Computed values

crystal  space group  system  theory  remark  result
ordered Hg0.2Zn0.8Se  R3m  -  r2SCAN+rVV10  -  bulk modulus B_0 64 GPa
CsDyHgTe3  Cmcm  -  r2SCAN+rVV10  -  formation energy -1.19 eV atom⁻¹
NaPaO3  Pm-3m  -  r2SCAN+rVV10  -  formation energy -3.23 eV atom⁻¹
BaRhZn3  Imma  (110) surface plane  r2SCAN+rVV10  -  work function 3.08 eV
Nb5Mo4  I4/mmm  -  r²SCAN  -  density 9.31 g/cm³; signed distance to the hull of all other phases (positive above) 14 meV/atom; cohesive energy (E_coh) 6.19 eV atom⁻¹; electronic DOS g(E_F) 0.62 per eV per atom
SrLaPt8B2  P6/mmm  (10-12) surface plane  r²SCAN  -  γ_surf 1.56 J/m^2
La2Cu2Ag  Cmmm  (041) surface plane  DFT-LDA  -  work function 3.14 eV
CdIn4As4S  R3m  -  r2SCAN+rVV10  -  magnetization M 0.00 μ_B/atom
Co6Sn2B  Fm-3m  -  r²SCAN  -  cell volume per atom 11.8 A^3/atom
ZnGa5O8  F-43m  (111) surface  r²SCAN  -  γ_surf 0.20 J/m^2
In2V2O7  C2/m  -  r²SCAN  -  density 5.03 g/cm³; signed distance to the hull of all other phases (positive above) 16 meV/atom; cohesive energy (E_coh) 5.36 eV atom⁻¹
TlTeS  P1  -  r2SCAN+rVV10  -  formation energy -0.22 eV atom⁻¹
MgCd2O3  Cmc21  -  r²SCAN  -  cell volume per atom 14.5 A^3/atom
Gd5Si2BO13  Pm  -  r²SCAN  -  density 6.88 g/cm³; signed distance to the hull of all other phases (positive above) 6 meV/atom; cohesive energy (E_coh) 6.96 eV atom⁻¹
cation-ordered orthorhombic zinc titanium nitride  -  -  the study of doping limits (r2SCAN, against HSE06's band edges)  -  n-type Fermi-level limit below E_C 0.91 eV; E_F − E_V at the p-type doping limit 1.55 eV; larger of the doping-limit offsets E_C − E_lim(n) and E_lim(p) − E_V 1.55 eV
Sc3TiO6  Ia-3  -  r2SCAN+rVV10  the magnetic order is undecided  magnetization M 0.10 μ_B/atom
ordered Mg0.75Cd0.25S  R-3m  pH: 7  a Pourbaix diagram (r2SCAN+rVV10, with tabulated energies of ions and oxides)  -  Pourbaix decomposition energy at pH 7 and 1.23 V 4.60 eV atom⁻¹; dissolved plus gaseous atom fraction on an O- and H-free basis (pH = 7, E = 1.23 V) 100 %; volume ratio of oxygen-containing solid products to the parent phase at pH 7 and 1.23 V 0.0
CuZn2AlSe4  I-42m  F_{i}  r2SCAN, against HSE06's band edges  -  acceptor charge transition level referenced to the VBM 0.68 eV; ionisation energy of the defect's deepest level with respect to the closer band edge 0.68 eV
ScRuSi  Pnma  -  r²SCAN  -  modulus of elasticity in shear 59 GPa; Young modulus 158 GPa
KY18Cu5Si6S42  R3  (02-21) surface plane  r²SCAN  -  γ_surf 0.73 J/m^2
Y2Rh2Al  Immm  -  r²SCAN  -  v_F (rms) 4.52 10⁵ m/s; plasma frequency along the a axis 5.05 eV; ω_p,b 2.47 eV; ω_p,c 2.85 eV
MnCoGa  P3m1  -  r²SCAN  -  density 8.24 g/cm³; signed distance to the hull of all other phases (positive above) 67 meV/atom; cohesive energy (E_coh) 3.79 eV atom⁻¹; electronic DOS g(E_F) 0.48 per eV per atom
Mn5Ga2Si  I4/mmm  -  r²SCAN  -  cell volume per atom 12.8 A^3/atom
La3Ni6Si2  Im-3m  -  r²SCAN  -  density 7.56 g/cm³; signed distance to the hull of all other phases (positive above) 79 meV/atom; cohesive energy (E_coh) 4.94 eV atom⁻¹; electronic DOS g(E_F) 0.45 per eV per atom
Nb6Cu7  R-3m  -  r²SCAN  -  bulk modulus B_0 179 GPa
Bi2TiO5  Cmc21  -  HSE  -  calculated direct band gap 3.92 eV
β-iron tetraphosphide  -  Al_{i}  r2SCAN, against HSE06's band edges  -  ionisation energy of the defect's deepest level with respect to the closer band edge 0.74 eV
Ti16Ga8Ge16Si8B  Pmm2  without spin polarization  r²SCAN  -  formation energy -0.42 eV atom⁻¹
Ce2Co15Ga2  R-3m  (12-32) surface plane  r²SCAN  -  γ_surf 1.98 J/m^2
K3Al2As3  P21/m  -  r2SCAN+rVV10  -  formation energy -0.72 eV atom⁻¹
Zr5Sn3N  P63/mcm  (11-22) surface plane  r²SCAN  -  molecular H2 adsorption energy (DFT, r2SCAN) -0.43 eV
ordered Hf0.875Zr0.125O2  P-1  -  r2SCAN+rVV10  -  bulk modulus B_0 190 GPa